DFT results

* ZrTiFe2H2 (Amm2), (010) surface, 6.0 Å film: DFT (r2SCAN) (remark: doubtful) net magnetization 0.4 μ_B/atom
* RhCo (P6_3/mmc, no. 194): DFT (PBEsol) net magnetization 1.1 μ_B/atom
* LiCrPBr (P3m1, no. 156), (11-20) facet, thickness t = 3.5 Å: DFT (PBEsol) net magnetization 0.8 μ_B/atom
* L10 CoPt (P4/mmm): WC net magnetization 1.1 μ_B/atom [measured: net moment = 1.2 μB/atom]
* wolframite-type MnMoO4 (P2/c), (001) surface, 9.9 Å film: DFT (PBE) (remark: not the ground state) net magnetization 0.8 μ_B/atom
* Ru2FePb (Fm-3m, no. 225): DFT-LDA net magnetization 1.0 μ_B/atom
* 4H-BaMnO3 (P6_3/mmc, no. 194): r²SCANh (remark: not the ground state) net magnetization 0.6 μ_B/atom
* Mn2P (P-62m, no. 189): DFT (r2SCAN) net magnetization 1.7 μ_B/atom
* MnAu2 (I4/mmm, no. 139), (001) facet, thickness t = 17.2 Å: DFT (PBEsol) net magnetization 1.4 μ_B/atom
* VSnS4 (C2/m, no. 12), sheet, 2 monolayers: PW91 net magnetization 0.1 μ_B/atom
* fcc Co, (111) facet, thickness t = 8.0 Å: DFT (PBE) net magnetization 1.7 μ_B/atom
* MnNiAl2 (P4/mmm, no. 123), (110) facet, thickness t = 5.9 Å: rev-vdW-DF2 net magnetization 0.6 μ_B/atom